DFT results

We ran DFT-r2SCAN on the (103) surface plane of tetragonal CaRh2P2 (I4/mmm, #139) (Rh termination above P) and found that its electron work function is 3.66 eV.
We ran DFT-r2SCAN on the (210) surface of ScHf3N4 (Pm-3m) (ending in half a plane of Hf2N2 over ScHfN2) and found that its electron work function is 2.52 eV.
When the (110) surface of Cr3Rh (Pm-3n) (ending in Rh over Cr) is calculated with DFT-r2SCAN, the electron work function is 4.21 eV.
We ran DFT-r2SCAN on the (001) surface plane of monoclinic Ca2Pt2Ge (C2/c, #15) (Ca termination above 2 Pt) and found that its electron work function is 2.40 eV.
When the (110) surface plane of orthorhombic LiBa3Ru2O9 (Cmcm, #63) (Li1.5Ba (out of Li2Ba2) termination above O) is calculated with DFT-r2SCAN, the electron work function is 3.60 eV.
When the (111) surface of Y3SnC (Pm-3m) (ending in Y3Sn over C) is calculated with DFT-r2SCAN, the electron work function is 3.57 eV.
When the (0001) surface plane of hexagonal PuPt5 (P6/mmm, #191) (PuPt2 termination above 3 Pt) is calculated with DFT-r2SCAN, the electron work function is 4.71 eV.
We ran r2SCAN+rVV10 on the (001) surface plane of orthorhombic Sr2In3Bi3 (Pmmm, #47) (In termination above Sr) and found that its electron work function is 2.53 eV.
When the (001) surface plane of orthorhombic Ca3Ag4Ge4 (Immm, #71) (half a layer of Ca termination above CaGe2) is calculated with DFT-r2SCAN, the electron work function is 2.47 eV.
We ran DFT-r2SCAN on the (001) surface of Li4Ce3Ge4 (Immm) (ending in Ce over CeGe2) and found that its electron work function is 2.01 eV.
We ran DFT-r2SCAN on the (01-12) surface of La2Ni3Ru (R-3m) (ending in half a plane of Ni over La) and found that its electron work function is 2.99 eV.
We ran DFT-r2SCAN on the (001) surface plane of orthorhombic La2Ag3Ga (Pmm2, #25) (Ag termination above Ag and La) and found that its electron work function is 3.73 eV.
When the (100) surface of Ti2MnGa (P4/mmm) (ending in 2 Ti over MnGa) is calculated with DFT-r2SCAN, the electron work function is 4.07 eV.
We ran r2SCAN+rVV10 on the (01-12) surface of La8Bi4SbTe3 (R-3m) (ending in La4Bi2Te2 over La4Bi2SbTe) and found that its electron work function is 3.04 eV.
We ran DFT-r2SCAN on the (010) surface plane of monoclinic Y2B5 (P21/c, #14) (2 Y termination above B) and found that its electron work function is 2.75 eV.
When the (111) surface of Rh2CuGa (Fm-3m) (ending in half a plane of Ga over Rh) is calculated with DFT-r2SCAN, the electron work function is 4.73 eV.
When the (011) surface of Ba3Ga3Si (Imm2) (ending in Ba over Ba, Ga and Si) is calculated with DFT-r2SCAN, the electron work function is 2.39 eV.
We ran DFT-r2SCAN on the (110) surface plane of tetragonal Ir3Ge (I4/mcm, #140) (half a layer of Ir2Ge2 termination above Ir) and found that its electron work function is 4.81 eV.
When the (110) surface plane of orthorhombic RuIrO4 (Cmmm, #65) (O termination above Ru) is calculated with DFT-r2SCAN, the electron work function is 5.72 eV.
We ran DFT-r2SCAN on the (110) surface plane of orthorhombic TbPdGa2 (Cmcm, #63) (Tb termination above Pd) and found that its electron work function is 2.96 eV.
When the (011) surface plane of orthorhombic Ta3B4 (Immm, #71) (Ta termination above Ta and Ta) is calculated with DFT-r2SCAN, the electron work function is 4.33 eV.
We ran DFT-r2SCAN on the (100) surface plane of cubic Zr2C (Zr2C termination above Zr2C) and found that its electron work function is 3.52 eV.
When the (10-11) surface plane of rhombohedral SrCa3Al8 (R3m, #160) (Sr termination above 3 Al) is calculated with DFT-r2SCAN, the electron work function is 2.89 eV.
When the (0001) surface plane of hexagonal Ti5Sn3 (P63/mcm, #193) (2 Ti termination above Ti3Sn3) is calculated with DFT-r2SCAN, the electron work function is 2.90 eV.
When the (10-11) surface plane of rhombohedral Y2Mg17 (R-3m, #166) (half a layer of Mg termination above 2 Mg, Y, 2 Mg, Mg and Mg) is calculated with DFT-r2SCAN, the electron work function is 3.65 eV.
When the (101) surface plane of orthorhombic Y2NbRu2 (Immm, #71) (Nb termination above Y) is calculated with DFT-r2SCAN, the electron work function is 3.16 eV.
We ran DFT-r2SCAN on the (100) surface of half-Heusler MnPtSn (F-43m) (ending in MnSn over Pt) and found that its electron work function is 4.10 eV.
We ran DFT-r2SCAN on the (10-10) surface plane of trigonal LaAl2Ge2 (P-3m1, #164) (AlGe termination above AlGe) and found that its electron work function is 4.63 eV.
We ran DFT-r2SCAN on the (001) surface of Pt3Si (C2/m) (ending in Pt over Si) and found that its electron work function is 4.93 eV.
When the (20-23) surface of SmZnTl (P63/mmc) (ending in half a plane of Sm over Zn) is calculated with DFT-r2SCAN, the electron work function is 3.47 eV.
When the (100) surface of Sr3In5 (Cmcm) (ending in Sr3In5 over Sr3In5) is calculated with DFT-r2SCAN, the electron work function is 3.40 eV.
We ran DFT-r2SCAN on the (001) surface plane of tetragonal SrAl4 (I4/mmm, #139) (Al termination above 2 Al) and found that its electron work function is 4.01 eV. In the lab, SrAl4 (body-centred tetragonal, I4/mmm) shows a work function of 3.05 eV (film, (001) face, UPS secondary electron cutoff).